Computed values

Ge (germanium) / PET-MAD-S 1.6 (machine-learned potential) / mean atomic volume 23 Å³/atom; vs lab value: volume 22.64 Å³/atom (298 K, diffraction)
PtCuAl4 in Cmme / PET-MAD-S 1.6 (machine-learned potential) / mean atomic volume 15 Å³/atom
orthorhombic MoTe4W in Pmmn / rev-vdW-DF2 / mean atomic volume 25 Å³/atom
triclinic Hf2N8Si3Zr in P1 / DFT (PBEsol) / mean atomic volume 12 Å³/atom
AgGa4 in Ccce / PET-OMat-S (machine-learned potential) / mean atomic volume 19 Å³/atom
rhombohedral GeO6SnZn2 in R3 / DFT (PBEsol) / mean atomic volume 11 Å³/atom
cubic LaSe4Y3 in Pm-3m / PET-OMAD-S (machine-learned potential) / mean atomic volume 24 Å³/atom
Y2ScAl2In3N8 in Cmm2 / DFT (PBE) / mean atomic volume 12 Å³/atom
monoclinic GeSb4SnTe8 in Cm / PBE+D3(BJ) / mean atomic volume 31 Å³/atom
orthorhombic Al5GaP6 in Pmm2 / GFN1-xTB (tight binding) / mean atomic volume 22 Å³/atom
tetragonal CdMg4S5 in I-4m2 / PET-OMAD-S (machine-learned potential) / mean atomic volume 23 Å³/atom
monoclinic Al2AsSb in Cm / AM05 / mean atomic volume 26 Å³/atom